Simulation summary

formula  space group  case  method  result  experimental value
HfSSe  P3m1, No. 156  -  PBE+D3(BJ)  theoretical band gap 0.54 eV  -
Ni₃Fe  R3̄m, No. 166  uniaxial strain ε = -3.6% along [0001]  PBEsol  magnetic moment 1.08 μ_B/atom  unstrained Ni3Fe (Pm-3m): saturation moment per atom = 1.183 μB (magnetic induction)
ordered Hf₀.₅Ti₀.₅O₂  Cm, No. 8  (010)-plane biaxial strain: +2%  LDA  theoretical direct gap Eg,dir 3.099 eV  -
silver monobromide  F4̄3m, No. 216  -  r2SCAN  isotropic shear modulus μ (Hill approximation) 2.40 GPa; aggregate Young's modulus Y (VRH) 7.01 GPa; energy relative to the rock-salt phase 31.78 meV/atom; Poisson's ratio (Hill) 0.464; longitudinal wave velocity of the polycrystalline aggregate 2.626 km/s  AgBr (Fm-3m): shear modulus = 8.8 GPa, Young's modulus = 24.7 GPa, longitudinal speed of sound = 2.9 km/s; AgBr (NaCl type, Fm-3m): Poisson's ratio = 0.397 (polycrystal, Voigt average from single-crystal elastic constants)
AgAl5Se8  F-43m  -4.5% biaxial strain in the (001) plane, other dimensions held  PBE  hole conductivity effective mass (directional harmonic mean) 0.653 m0; E_strain 44.16 meV/atom; mean biaxial stress (tension positive) -7.852 GPa  -
ordered NbAs₀.₅P₀.₅  Pc, No. 7  uniaxial strain ε = +1.5% along [010]  PBE  E_strain 3.693 meV/atom; uniaxial tensile stress (negative in compression) 4.828 GPa  -
alpha-trisilicon tetranitride  -  -  r2SCAN  electron effective mass 0.69 m0  Si3N4 (amorphous): electron mass = 0.5 m_e (film, approximate value)
Ag7Cu5Sn3Sb  Pmm2  -  SevenNet-l3i5 (machine-learned potential)  average volume per atom 17.6 A^3/atom  -